## Cd4Ta3SbO14 (space group R-3m)
HSE06 results
computed lowest direct bandgap: 3.99 eV
computed E_gap with SO coupling: 3.58 eV

## 2H-vanadium diselenide
optB86b-vdW results
remark: the magnetic order is undecided
largest local moment: 0.82 Bohr magnetons
μ_0M_s: 0.17 T
abs((N_↑ − N_↓)/(N_↑ + N_↓)) at E_F: 34 %
ferromagnetic stabilization energy relative to the lowest competing magnetic order: 0.0 meV per magnetic atom

## BaLa5Te8 (space group I-4)
r2SCAN+rVV10 results
remark: 64% if the elements aren't told apart
relative area of the most exposed facet family in the Wulff construction: 25 %

## RuZnSn (space group Cmcm)
r2SCAN results
heat of formation: 0.0 eV/atom

## Ba2Zn(BO3)2 (space group R-3m)
r2SCAN results
donor level depth E_C − E_D (hydrogenic model): 57.0 meV
donor Bohr radius: 9.8 Å
static dielectric constant for point-charge screening: 13.1

## Ge16HF31 (space group P1)
HISS results
computed E_g (HISS): 4.98 eV

## Sc6InSe2S7 (space group C2/m)
r2SCAN results
heat of formation: -1.9 eV/atom

## Ta2WMo2O14 (space group P-1)
r2SCAN+rVV10 results
net spin moment: 0.0 μ_B/atom

## cadmium diphosphide (space group P4_12_12)
r2SCAN+rVV10 results
computed bandgap energy: 1.6 eV
measured: band gap = 2.06 eV (single crystal, 300 K)

## sulvanite Cu3NbTe4 (space group P-43m)
HSE06 results
computed lowest direct bandgap: 2.02 eV
computed E_gap with SO coupling: 1.40 eV

## tantalum diantimonide (10-1) surface (space group C2/m)
r2SCAN results
work function φ: 4.9 eV

## LiSrCaMg2AlN4 (space group P2_1/m)
r2SCAN results
density: 3.43 g/cm³
cohesive energy: 4.20 eV/atom

## Zn13Al3 (space group P-6m2)
r2SCAN+rVV10 results
density: 6.63 g/cm³
ΔE vs. competing phases: 58 meV atom⁻¹
cohesive energy: 2.01 eV/atom
D(E_F): 0.32 per eV per atom

## NbCoAl (space group P4_122)
r2SCAN results
mean energy for a set of vacant lattice sites: 2.65 eV

## Ta2NbC3 (space group P6_3/mmc)
r2SCAN results
heat of formation: -0.7 eV/atom

## Pd6Ge2S (0001) surface (space group P-62m)
r2SCAN results
remark: on the Pd3Ge2 side of (0001), next to Pd
dissociative chemisorption energy of H2 with fragments on neighbouring sites at the r²SCAN level: 0.14 eV

## Zr7SiAs6 (12-32) surface (space group R-3)
r2SCAN results
work function φ: 3.7 eV

## Mn3Ir5 (space group Cmmm)
r2SCAN results
largest local moment: 3.52 Bohr magnetons
μ_0M_s: 0.22 T
abs((N_↑ − N_↓)/(N_↑ + N_↓)) at E_F: 49 %
ferromagnetic stabilization energy relative to the lowest competing magnetic order: -201 meV per magnetic atom

## K2BaLa2Ti4O13 (space group I4/mmm)
r2SCAN results
mean atomic volume: 13 Å³ per atom

## CaSnO3 (space group Pnma)
r2SCAN+rVV10 results
heat of formation: -2.6 eV/atom

## Ni3RhSe8 (space group R-3)
r2SCAN results
remark: the magnetic order is undecided
largest local moment: 1.14 Bohr magnetons
μ_0M_s: 0.05 T
abs((N_↑ − N_↓)/(N_↑ + N_↓)) at E_F: 35 %
ferromagnetic stabilization energy relative to the lowest competing magnetic order: -82 meV per magnetic atom

## Sc3Se4 (space group I4/mmm)
r2SCAN results
heat of formation: -1.9 eV/atom

## Y3TaN4 (space group Cmmm)
r2SCAN results
mean atomic volume: 13 Å³ per atom

## Gd3InO6 (space group R-3)
r2SCAN results
largest local moment: 6.85 Bohr magnetons
μ_0M_s: 0.00 T
ferromagnetic stabilization energy relative to the lowest competing magnetic order: -4 meV per magnetic atom